[PET-OMAD-S (machine-learned potential)] WSi [Pm-3m]: volume = 13.9 Å³ per atom
[DFT-r2SCAN] B20 PtAl [P213], at 1.5 GPa: volume = 14.4 Å³ per atom
[MACE-MPA-0+D3(BJ) (machine-learned potential)] rock-salt CaSe, under uniaxial strain of +0.75% in the [001] direction: volume = 25.7 Å³ per atom
[RPBE] γ-TiAl [P4/mmm, #123], under uniaxial strain of +2% in the [110] direction: volume = 16.7 Å³ per atom
[PET-OMAD-S (machine-learned potential)] half-Heusler MgAuSn: volume = 22.0 Å³ per atom; vs observed: volume 21.95 Å³/atom (diffraction)
[DFT (LDA)] WSiC2 [P3m1, #156]: volume = 11.3 Å³ per atom
[DFT-PBEsol] antifluorite K2Se: volume = 36.4 Å³ per atom; vs observed: volume 37.69 Å³/atom (diffraction)
[DFT-PBE] B11 TiCu, ε_biax = +2% in the (001) plane: volume = 14.7 Å³ per atom; vs observed: unstrained TiCu (P4/nmm): volume 14.22 Å³/atom (diffraction)
[DFT-PBE] hcp Sr: volume = 55.4 Å³ per atom; vs observed: Sr (Fm-3m): volume 56.32 Å³/atom (diffraction)
[DFT-r2SCAN] ZnO [F-43m, #216], ε_biax = +1% in the (001) plane: volume = 11.9 Å³ per atom; vs observed: unstrained ZnO (P63mc): volume 11.90 Å³/atom (293 K, diffraction)
[DFT-PBEsol] Mg2Ag2SbAs [P-4m2, #115]: volume = 21.2 Å³ per atom
[BLYP] rutile IrO2, ε_biax = +2.4% in the (001) plane: volume = 11.8 Å³ per atom; vs observed: unstrained IrO2 (P42/mnm): volume 10.68 Å³/atom (diffraction)
[rev-vdW-DF2] ZnSe, under uniaxial strain of -0.8% in the [001] direction: volume = 23.5 Å³ per atom; vs observed: unstrained ZnSe (F-43m): volume 22.76 Å³/atom (diffraction)
[DFT-PBEsol] Si2CSn [Fmm2], +2% uniaxial strain along [001]: volume = 18.7 Å³ per atom
[PET-OMAD-S (machine-learned potential)] SnGe4C [I-4m2, #119]: volume = 20.3 Å³ per atom
[DFT-r2SCAN] Ag2Ga3 [P-3m1, #164]: volume = 18.7 Å³ per atom
[DFT-PBE] zinc-blende GaSb [F-43m], -2.4% biaxial strain in the (001) plane: volume = 29.2 Å³ per atom
[DFT (LDA)] TiVB2 [P4/mmm, #123]: volume = 10.1 Å³ per atom
[LAK] TiPtSi [F-43m, #216]: volume = 17.1 Å³ per atom
[PET-OMAD-S (machine-learned potential)] Ti2Ag [I4/mmm, #139]: volume = 16.5 Å³ per atom
[DFT-PBEsol] K3Na5S4 [P-43m, #215]: volume = 26.9 Å³ per atom
[rSCAN] NiOsAl2 [P4/mmm, #123]: volume = 12.7 Å³ per atom
[WC] B2 NiAl [Pm-3m, #221]: volume = 11.8 Å³ per atom; vs observed: volume 11.96 Å³/atom (diffraction)
[MACE-MPA-0 (machine-learned potential)] GeSi3 [P-4m2]: volume = 21.1 Å³ per atom